Simulation summary

BiSb₃Te₆, two-dimensional (2D) nanosheet
functional: HSE06@PBE
CBM depth below vacuum: 4.02 eV

GaP(110), 9.6 Å thick layer
functional: PET-OMAD-S (machine-learned potential)
surface formation energy: 0.88 J/m^2
expt.: surface energy = 1.9 J/m² (zinc-blende, (110) face)

Ti₃NbSi₈ (Cm), Mo at the Ti position (site 1 of 2), 1-in-6 replacement
functional: DFT (PBE)
density of states N(E) averaged over approximately E_F ± 0.4 eV: 0.406 states/eV per atom

BiSbN₂F₂ (C2/c)
functional: DFT-LDA
remark: doubtful: it includes the strain energy of another functional's geometry
E_form: -0.96 eV per atom

TiGeO₄(010) (Cmmm), 6.4 Å thick layer
functional: PBE+U
ionization potential (IP): 7.72 eV

NiMoP₂ (P6₃/mmc)
functional: DFT (PBEsol)
density of states N(E) averaged over approximately E_F ± 0.2 eV: 0.280 states/eV per atom

SiC (P2₁)
functional: GFN1-xTB (tight binding)
density of states N(E) averaged over approximately E_F ± 0.4 eV: 0.216 states/eV per atom

YCo3B2 (P6/mmm), neutral Co-on-B antisite, 36-atom cell
functional: DFT (PBE)
mean radial displacement of the defect's first coordination shell (positive outward): 0.209 angstrom
greatest distance moved by any host atom: 0.288 angstrom

antifluorite Rb₂Se
functional: DFT (PBEsol)
volume per atom: 41.8 Å3/atom
expt.: volume = 42.97 Å³/atom (diffraction)

PbCdSnSe₃ (Cm)
functional: PET-OMat-S (machine-learned potential)
volume per atom: 27.3 Å3/atom

PtNiTe₂(112̄0) (R3m), 7.8 Å thick layer
functional: DFT (PBEsol)
mean nearest-neighbour (NN) spacing: 2.515 angstrom
z_max − z_min of the slab's atomic positions: 6.258 angstrom
minimum distance between any two atoms: 2.465 angstrom

TaNb₂N₃ (P2₁/m), F at the N position (next to 3 Nb and 3 Ta), 16.7% F-doped
functional: DFT (PBEsol)
density of states N(E) averaged over approximately E_F ± 0.4 eV: 0.426 states/eV per atom

ordered In₀.₅Al₀.₅N, slab model of the (010) surface, ≈12-Å-thick layer with the outermost In substituted by Ga, indices in the ordered crystal's lattice basis
functional: DFT (PBE)
theoretical minimum vertical band gap: 1.556 eV

tetragonal PbTiO₃ (P4mm), neutral Pb-on-Ti antisite, calculated in a cell of 30 atoms
functional: PBE0
theoretical widest DOS gap near the Fermi level E_F: 3.531 eV
theoretical electronic gap between occupied and empty levels: 3.531 eV

NiCu3 (Pmmm)
functional: DFT (PBE)
mean Fermi speed: 4.892 10⁵ m/s

Fe₃Ni₂Au₃ (P2/m)
functional: LDA (VWN)
total magnetic moment per atom: 1.12 μB per atom